When germanium (dopant: gallium, concentration: 10^20.29 atoms/cm³, growth temperature: 420 °C) is calculated with our DFT code (r2SCAN) (remark: an upper limit), the log10 of the compensating charge per cm³ is 12.
We ran r2SCAN+rVV10 on tetragonal TlBeF$_5$ in I$\bar{4}$ and found that its net moment is 0.00 μB per atom.
We ran DFT-r2SCAN on the tetragonal CaPdPtSi$_2$(103) surface in I4mm and found that its surface energy is 1.09 J/m².
We ran VASP (PBEsol) on CuInSe$_2$ with 10^18 zinc dopant atoms per cubic centimetre, synthesized at 600 °C with the anion share set to 1 and the copper share to 0.8 and found that its log10 of the holes per cm³ is 20.88, its acceptor level is 0.0386 eV, its log10 of the compensating charge per cm³ is 19.88 and its supersaturation is -0.652 eV.
We ran DFT-r2SCAN on orthorhombic RaYPt$_2$ in Pmmn and found that its volume is 27.5 Å³ per atom.
When tetragonal ThNi$_2$Ge$_2$ in I4/mmm is calculated with r2SCAN+rVV10, the energy of formation is -0.73 eV per atom.
We ran r2SCAN+rVV10 on LiGaSe2 in Pna21 and found that its volume is 23.1 Å³ per atom. In experiments on it, the volume is 22.98 Å³/atom (diffraction).
When the hexagonal ScRh$_3$B$_2$(30$\bar{3}$1) surface in P6/mmm is calculated with DFT-r2SCAN, the surface energy is 1.97 J/m².
We ran DFT-r2SCAN on the (100) surface of Pa in Fm-3m and found that its surface energy is 1.92 J/m².
When the (110) surface of PtSi51 in P1 is calculated with DFT-r2SCAN, the surface energy is 1.55 J/m².
We ran DFT-PBE on the cubic La$_3$Y(111) surface in Pm$\bar{3}$m and found that its surface energy is 0.78 J/m².
We ran r2SCAN+rVV10 on tetragonal HgZnGeS$_4$ in I$\bar{4}$ and found that its density is 5.06 g/cm³, its energy above competing phases is 6 meV/atom and its cohesive energy is 3.20 eV/atom.